Within PET-MAD-S 1.6+D3(BJ) (machine-learned potential), Ge13SiC2 in Cm is found to have a volume per atom of 19.3 Å^3/atom. Within HISS, UMn2Ge2 in I4/mmm (+3.6% biaxial strain in the (001) plane) is found to have a net spin moment of 2.27 μ_B/atom. Experimentally, unstrained UMn2Ge2 (I4/mmm) has a saturation moment per atom of 1.23 μB (single crystal, pulsed-field magnetisation along the easy c axis). C14H16P2S6 in P-1 (at 4 GPa) was studied in HSE06+D3(BJ), where its volume per atom equals 9.6 Å^3/atom. Within GGA-PBEsol, D8m pentatungsten trisilicide (3 GPa) is found to have an average DOS within approximately ±0.4 eV of the Fermi level of 0.557 states/eV per atom. Within SOGGA11-X, Sn2BaRb2Se4 in C2/m is found to have a calculated band gap of 2.47 eV. W3S2Se4 in P3m1 (uniaxial strain ε = +1.5% along [11-20]) was studied in HLE16, where its electron effective mass m* equals 0.53 m0. delafossite copper indium oxide (+2.25% shear deformation between [0001] and [11-20]) was studied in r²SCAN, where its E(ε) − E(0) equals 0.408 meV/atom and its stress in shear equals 0.426 GPa. Bi2RaO6 in P-31m was studied in LAK (remark: doubtful), where its directionally averaged hole effective mass (harmonic mean) equals 1.940 m0. Within r²SCAN, CdCuF5 in C2/m is found to have an average DOS within approximately ±0.2 eV of the Fermi level of 0.183 states/eV per atom, a degree of spin polarisation around E_F of 29.09 % and a maximum local spin moment of 1.117 μ_B. Within MACE-MPA-0 (machine-learned potential), Pb2Mn2STe3 in C2/m (remark: not the ground state) is found to have a minimum optical phonon frequency ω_min at the Γ point (imaginary modes negative) of -121.7 cm-1. LaAuSnS3 in Cmcm was studied in PET-OMat-S (machine-learned potential), where its minimum optical phonon frequency ω_min at the Γ point (imaginary modes negative) equals -43.21 cm-1. PdMg2H4 in I4/mmm was studied in GGA-PBEsol, where its volume per atom equals 8.9 Å^3/atom. Within PET-MAD-S 1.6 (machine-learned potential), Rb2Hg3Ti2S8 in P-1 (remark: without LO-TO splitting) is found to have a highest Γ-point phonon frequency of 443 cm-1. Co12Pt3Fe in P4/mmm was studied in MACE-MPA-0 (machine-learned potential), where its volume per atom equals 12.0 Å^3/atom. CrNb5N6 in C2/m was studied in r²SCAN (remark: not the ground state; doubtful: it includes the strain energy of another functional's geometry), where its formation energy equals -1.09 eV/atom. Within LDA, RhZrAs in P4/nmm (remark: doubtful: it includes the strain energy of another functional's geometry) is found to have a formation energy of -0.46 eV/atom. BS in Fmm2 was studied in HSEsol, where its calculated minimum direct band gap equals 4.187 eV and its optical transition energy (median) equals 8.234 eV. C2H6IAs in Pbca (lattice fixed to that of C2H6ISb) was studied in HSE06+D3, where its calculated minimum direct band gap equals 4.027 eV. NiPtMo4 in Pm (lattice fixed to that of Ru4PtNi) was studied in HSE, where its calculated band gap equals 0.00 eV. Ni15CoFe4 in P4/mmm (uniaxially strained by -3% along [110], zero transverse strain) was studied in HSE, where its net spin moment equals 1.38 μ_B/atom. Within MACE-MPA-0 (machine-learned potential), In4Al2N5As in P3m1 (remark: doubtful: it includes the strain energy of another functional's geometry) is found to have a formation energy of -0.28 eV/atom. TiHfSi4 in F222 (biaxial ε_∥ = +2.4%, (001) plane) was studied in MACE-MPA-0 (machine-learned potential), where its E(ε) − E(0) equals 15.92 meV/atom and its average in-plane normal stress (+ tensile, − compressive) equals 6.492 GPa. Within r²SCAN, Ni6Ti2B in Fm-3m is found to have a formation energy of -0.33 eV/atom. C6H4ClN3 in P-1 (1.5 GPa) was studied in HSE06+BSE, where its E_B of the lowest-lying direct exciton equals 1.144 eV and its spectral position of the lowest-energy bright exciton equals 2.720 eV. La2BaSe3 in P-3m1 was studied in r²SCAN, where its average DOS within approximately ±0.2 eV of the Fermi level equals 0.442 states/eV per atom, its G_VRH equals 31.43 GPa, its VRH-averaged elastic modulus E equals 80.08 GPa, its C11 equals 97.90 GPa, its C12 equals 31.91 GPa and its C13 equals 45.73 GPa. Within PBE0@PBE, rosiaite-type lead metaantimonate (biaxial ε_∥ = -3%, (0001) plane) is found to have a calculated band gap of 4.43 eV. Experiment gives PbSb2O6 (P-31m) an optical gap of 3.54 eV (taking the edge as indirect, at an unstated temperature, by diffuse reflectance, on a powder). Within LDA, Ga2Al2N3P in Cm (remark: doubtful: it includes the strain energy of another functional's geometry) is found to have a formation energy of -0.79 eV/atom. NiCu2Co2 in P-1 (ordered P-1 structure with 50% unlike-atom pairs) was studied in optPBE-vdW (remark: doubtful: it includes the strain energy of another functional's geometry), where its energy per atom referenced to the C2/m atomic arrangement equals 2.279 meV/atom. ReSTe in Cm was studied in rev-vdW-DF2, where its calculated band gap equals 0.00 eV. Within MS2, MnTeO3 in P21/c (remark: not the ground state; doubtful: it includes the strain energy of another functional's geometry) is found to have a formation energy of -1.38 eV/atom. Within GGA-PBEsol, PdAg2O2 in Immm (remark: without LO-TO splitting) is found to have a highest Γ-point phonon frequency of 476 cm-1. C10H22MgN4O16P4 in P-1 (4 GPa) was studied in rVV10, where its largest O–ligand distance in the first coordination shell equals 1.781 angstrom and its relative change in volume ΔV/V_0 equals -10.70 %.